Computed values

## AgSn₂ (Fm-3m), lattice fixed to that of PtSn₂
GGA-PBE results
remark: doubtful
average DOS within approximately ±0.2 eV of the Fermi level: 0.492 states/eV per atom
⟨v_F⟩: 10.75 10⁵ m/s

## face-centered cubic iridium, uniaxial [001] strain of +3.6%, laterally clamped
AM05 results
average DOS within approximately ±0.2 eV of the Fermi level: 0.960 states/eV per atom
⟨v_F⟩: 7.607 10⁵ m/s
free-carrier plasma energy averaged over all directions: 10.32 eV
ħω_p,ab: 10.25 eV
free-carrier plasma energy in the c direction: 10.45 eV
orientation-averaged ρλ product: 3.775 10⁻¹⁶ Ω m²
lab value: Ir (Fm-3m): product of resistivity and mean free path = 3.8 10⁻¹⁶ Ω m² (film, 295 K, by Fuchs' model, Fuchs-Sondheimer fit of resistivity against thickness)

## Cr3Si-type trimolybdenum silicide
DFT-LDA results
remark: doubtful
average DOS within approximately ±0.2 eV of the Fermi level: 0.485 states/eV per atom

## osbornite (titanium nitride), uniaxial [111] strain of +2.4%, laterally clamped
optB88-vdW results
average DOS within approximately ±0.2 eV of the Fermi level: 0.450 states/eV per atom
⟨v_F⟩: 6.618 10⁵ m/s
free-carrier plasma energy averaged over all directions: 7.391 eV
ħω_p,ab: 7.471 eV
free-carrier plasma energy in the c direction: 7.227 eV
orientation-averaged ρλ product: 6.178 10⁻¹⁶ Ω m²
lab value: unstrained TiN (Fm-3m): plasma energy = 7 eV

## ZrGa₃ (I4/mmm)
r²SCAN results
average DOS within approximately ±0.2 eV of the Fermi level: 0.256 states/eV per atom
⟨v_F⟩: 8.023 10⁵ m/s
free-carrier plasma energy averaged over all directions: 5.268 eV
ħω_p,ab: 5.424 eV
free-carrier plasma energy in the c direction: 4.942 eV
orientation-averaged ρλ product: 15.45 10⁻¹⁶ Ω m²

## CsCl-type RuGa
DFT-LDA results
average DOS within approximately ±0.2 eV of the Fermi level: 0.870 states/eV per atom
⟨v_F⟩: 4.909 10⁵ m/s
free-carrier plasma energy averaged over all directions: 7.693 eV
orientation-averaged ρλ product: 5.610 10⁻¹⁶ Ω m²

## C15 SrIr₂, +3% (001) biaxial strain
GGA-PBE results
average DOS within approximately ±0.2 eV of the Fermi level: 1.075 states/eV per atom

## WC-type molybdenum monocarbide, uniaxially strained by +1.5% along [11-20]
DFT-LDA results
average DOS within approximately ±0.2 eV of the Fermi level: 0.213 states/eV per atom
⟨v_F⟩: 5.700 10⁵ m/s

## hcp silver, hcp (A3) input geometry
GGA-PBE results
average DOS within approximately ±0.2 eV of the Fermi level: 0.295 states/eV per atom
⟨v_F⟩: 12.99 10⁵ m/s
energy relative to the face-centred cubic (fcc) structure: 0.63 meV/atom

## AlRu (P6₃/mmc), lattice fixed to that of AlCu
GGA-PBEsol results
average DOS within approximately ±0.2 eV of the Fermi level: 0.747 states/eV per atom
⟨v_F⟩: 4.512 10⁵ m/s
Hill-averaged shear modulus G_H: 118.3 GPa
Young's modulus (Voigt–Reuss–Hill average): 305.9 GPa
C11: 420.6 GPa
C12: 170.8 GPa
lab value: unstrained AlRu (Pm-3m): shear modulus = 106 GPa (polycrystal, experimental column of Table 8), Young's modulus = 267 GPa

## C16 Zr₂Ni (I4/mcm), lattice fixed to that of Zr₂Si
WC results
average DOS within approximately ±0.2 eV of the Fermi level: 1.121 states/eV per atom

## InRh (Pm-3m), lattice fixed to that of YRh
r²SCAN results
average DOS within approximately ±0.2 eV of the Fermi level: 0.660 states/eV per atom
⟨v_F⟩: 3.686 10⁵ m/s
free-carrier plasma energy averaged over all directions: 4.314 eV
orientation-averaged ρλ product: 13.48 10⁻¹⁶ Ω m²

## HfTi2C3 (P-3m1)
GGA-PBEsol results
average DOS within approximately ±0.2 eV of the Fermi level: 0.148 states/eV per atom
Hill-averaged shear modulus G_H: 184.2 GPa
Young's modulus (Voigt–Reuss–Hill average): 446.2 GPa
C11: 498.4 GPa
C12: 131.1 GPa
C13: 144.3 GPa

## rutile-type osmium dioxide
r²SCAN results
average DOS within approximately ±0.2 eV of the Fermi level: 0.367 states/eV per atom
free-carrier plasma energy averaged over all directions: 3.421 eV
ħω_p,ab: 3.539 eV
free-carrier plasma energy in the c direction: 3.171 eV
orientation-averaged ρλ product: 16.83 10⁻¹⁶ Ω m²
basal-plane ρλ: 15.68 10⁻¹⁶ Ω m²

## CrB-type nickel monoboride, -2.4% (100) biaxial strain
DFT-LDA results
average DOS within approximately ±0.2 eV of the Fermi level: 0.288 states/eV per atom
⟨v_F⟩: 4.343 10⁵ m/s
strain-induced change in total energy: 12.76 meV/atom
mean in-plane stress σ_∥ (positive = tensile): -11.57 GPa

## Li₂PtGa (F-43m)
r²SCAN results
average DOS within approximately ±0.2 eV of the Fermi level: 0.324 states/eV per atom
⟨v_F⟩: 9.103 10⁵ m/s

## ZrNbCN (P3m1), lattice fixed to that of VNbCN
GGA-PBEsol results
average DOS within approximately ±0.2 eV of the Fermi level: 0.205 states/eV per atom
⟨v_F⟩: 5.599 10⁵ m/s
free-carrier plasma energy averaged over all directions: 4.516 eV
ħω_p,ab: 3.969 eV
free-carrier plasma energy in the c direction: 5.449 eV
orientation-averaged ρλ product: 15.81 10⁻¹⁶ Ω m²

## TaSiC₂ (P3m1)
GGA-PBEsol results
average DOS within approximately ±0.2 eV of the Fermi level: 0.486 states/eV per atom
⟨v_F⟩: 3.339 10⁵ m/s
Hill-averaged shear modulus G_H: 100.3 GPa
Young's modulus (Voigt–Reuss–Hill average): 259.2 GPa
C11: 378.1 GPa
C12: 125.8 GPa

## L12 ZrIr₃
WC results
average DOS within approximately ±0.2 eV of the Fermi level: 0.687 states/eV per atom
⟨v_F⟩: 5.215 10⁵ m/s

## C15 HfZn₂ (Fd-3m), -0.8% (001) biaxial strain
GGA-PBE results
average DOS within approximately ±0.2 eV of the Fermi level: 1.115 states/eV per atom

## HfVWC₂ (R3m)
r²SCAN results
average DOS within approximately ±0.2 eV of the Fermi level: 0.296 states/eV per atom
Hill-averaged shear modulus G_H: 157.2 GPa
Young's modulus (Voigt–Reuss–Hill average): 390.0 GPa
C11: 462.1 GPa
C12: 114.4 GPa
C13: 154.2 GPa

## MoAlN₂ (P3m1)
GGA-PBE results
average DOS within approximately ±0.2 eV of the Fermi level: 0.751 states/eV per atom
⟨v_F⟩: 2.315 10⁵ m/s

## fluorite-type platinum dialuminide, +1.6% (110) biaxial strain
GGA-PBEsol results
average DOS within approximately ±0.2 eV of the Fermi level: 0.395 states/eV per atom
⟨v_F⟩: 9.789 10⁵ m/s
free-carrier plasma energy averaged over all directions: 7.954 eV
orientation-averaged ρλ product: 8.194 10⁻¹⁶ Ω m²
strain-induced change in total energy: 4.731 meV/atom
mean in-plane stress σ_∥ (positive = tensile): 2.418 GPa

## ZrRuNiSi₂ (I-4m2)
GGA-PBEsol results
average DOS within approximately ±0.2 eV of the Fermi level: 0.474 states/eV per atom